Calculated properties

Task: estimate the HSE12 result for hcp metallic silver in P6₃/mmc.
Answer: cell volume per atom 18 Å³ per atom
As measured, it has a volume of 17.81 Å³/atom (diffraction).

Q: What does PBEsol give for LiZrPtGa in F4̄3m?
A: The lowest q = 0 optical phonon frequency ν_opt (minus sign if imaginary) is 157.4 1/cm, the Tr(κL)/3 at 300 K is 9.416 W/mK, the orientation-averaged phonon thermal conductivity at 300 K for isotopically pure material is 9.675 W/mK, the average ε∞ is 17.61, the mean long-wavelength refractive index is 4.196 and the birefringence Δn (ne − no) is 0.000.

Q: What does r2SCAN+rVV10 give for Ca2CoO3 in Immm?
A: The cell volume per atom is 12 Å³ per atom.
Measurements on Ca2CoO3 (Cm) find a volume of 19.71 Å³/atom (diffraction).

Task: estimate the LDA result for AsSeCl in P2₁/m (remark: without LO-TO splitting).
Answer: top zone-centre optical mode 276 1/cm

Q: What does HSE06+BSE give for MgSnP₂O₈ in C2/m (-1.5% isotropic strain within the (100) plane)?
A: The binding energy of the first direct exciton is 0.673 eV and the refractive index n at 589 nm with electron-hole interaction is 1.770.

Q: What does BEEF-vdW give for BiSeO in I4/mmm?
A: The mh* (harmonic average over directions) is 0.650 m0.

Q: What does rev-vdW-DF2 give for ScInS2 in P63/mmc?
A: The calculated energy band gap is 0.5 eV.

Task: estimate the HSE06 result for NbTa₂ in Fd3̄m (keeping the ZrTa₂ lattice).
Answer: DOS near EF (about ±0.2 eV) 1.378 states/eV per atom

Task: estimate the r²SCAN result for Nb₂Ti₂C₃ in R3m.
Answer: ΔHf -0.8 eV/atom

Q: What does PBEsol give for ordered Sn₀.₅Ge₀.₃Si₀.₂ in R3m?
A: The cell volume per atom is 28 Å³ per atom.

Task: estimate the r²SCAN result for BN in F-43m (+2.25% shear strain between [110] and [001]) (remark: without LO-TO splitting).
Answer: top zone-centre optical mode 1077 1/cm
In the lab, unstrained BN (F-43m) shows a highest zone-centre phonon of 1054 cm⁻¹.

Task: estimate the vdW-DF2 result for WMoRh2 in Pmmm.
Answer: calculated energy band gap 0.0 eV

Task: estimate the PBEsol result for MgZn2SeTe2 in Imm2 (+6.75% shear strain between [100] and [010]).
Answer: static εr 10

Task: estimate the PET-OMat-S (machine-learned potential) result for LaPtSb in F4̄3m.
Answer: K0 86 GPa

Q: What does PBEsol give for Cs2MoF5 in P4/mmm (-0.75% biaxial strain in the (001) plane) (remark: not the ground state)?
A: The largest local spin magnetic moment μ_spin is 1.861 μB, the E_strain is 0.290 meV/atom and the ⟨σ∥⟩ (tension positive) is -0.279 GPa.

Task: estimate the LDA result for AgAl in I4₁/amd.
Answer: DOS near EF (about ±0.2 eV) 0.364 states/eV per atom